First-principles data

Zn$_3$BeTe$_4$ in P6$_3$mc | r²SCAN+rVV10 | atomic volume 26.6 Å³/atom
TiNb$_{15}$Co$_{16}$Ge$_{12}$Si$_4$ in I-43m | revTPSS | atomic volume 14.8 Å³/atom
MnFe$_5$Ge$_3$ in P-31m | r²SCAN | atomic volume 12.6 Å³/atom
ZrCu$_2$Zn in Fm-3m | r²SCAN | atomic volume 14.6 Å³/atom [experiment: volume 14.75 Å³/atom (diffraction)]
Ti$_2$Cd$_4$N in P-3m1 | r²SCAN | atomic volume 17.0 Å³/atom
BaCa$_4$Si$_2$N$_6$ in C2/c | r²SCAN | atomic volume 15.2 Å³/atom
Ta3Se in P4/nmm | r²SCAN+rVV10 | atomic volume 18.7 Å³/atom
CaTe in P6$_3$/mmc | HSE06+D3 | atomic volume 37.7 Å³/atom [experiment: CaTe (Fm-3m): volume 31.93 Å³/atom (diffraction)]
SnGeN$_2$ in I-42d | HSE06+D3 | atomic volume 13.8 Å³/atom
InGaS2 in Pmn21 | r²SCAN | atomic volume 23.1 Å³/atom
KGaO2 in Pbca | HSE | atomic volume 15.2 Å³/atom [experiment: volume 15.07 Å³/atom (diffraction)]
Sr4TiO6 in R-3c | r²SCAN | atomic volume 14.8 Å³/atom
Tl$_3$In(SO$_4$)$_4$F$_4$ in P-1 | r²SCAN+rVV10 | atomic volume 13.6 Å³/atom
MgZn$_3$O$_4$ in Pmn2$_1$ | HSE | atomic volume 11.9 Å³/atom
Cs$_2$As$_6$Te in Cm | r²SCAN+rVV10 | atomic volume 42.3 Å³/atom
BaLuHO2 in P31 | r²SCAN | atomic volume 15.7 Å³/atom